Simulation summary

## AuSn2Sb2 (space group C222, no. 21)
DFT (LDA) results
density of states within about 0.2 eV of the Fermi energy: 0.472 states/eV per atom

## Rb2PdC2 (space group P-3m1, no. 164)
DFT-HSE06 results
calculated direct band gap: 2.366 eV
observed: smallest direct gap 2.77 eV (powder, diffuse reflectance)

## In3P2As (space group I-4m2)
GFN1-xTB (tight binding) results
lowest zone-center optical phonon frequency (negative if imaginary): 36.90 cm^-1

## wurtzite InSb (space group P63mc)
DFT-PBE results
elastic tensor component C44: 15.42 GPa
isotropic Poisson ratio (VRH): 0.281
Vickers hardness (empirical model): 2.825 GPa
aggregate compressional wave velocity V_P: 3.378 km s⁻¹
polycrystalline transverse sound velocity: 1.865 km s⁻¹
elastic Debye temperature θ_D: 186.5 K
observed: InSb (F-43m): Poisson's ratio 0.298 (isotropic average of measured elastic constants), Knoop hardness 2.2 GPa, longitudinal speed of sound 3.7 km/s, transverse speed of sound 1.91 km/s (293 K), Debye temperature 203 K

## LaYAl2O6 (space group Imm2)
GW (G₀W₀@PBE) results
calculated VBM–CBM gap: 6.08 eV

## TiTaSiGe (space group Pmm2, no. 25)
DFT-r2SCAN results
formation enthalpy: -0.33 eV/atom

## HfVO4 (space group Cmmm)
DFT-PBE results
formation enthalpy: -2.87 eV/atom

## stannite Cu2HgSiTe4 (space group I-42m), -2.4% biaxial strain in the (001) plane
MACE-MPA-0 (machine-learned potential) results
E(ε) − E(0): 5.770 meV per atom
⟨σ_∥⟩ (tension positive): -1.342 GPa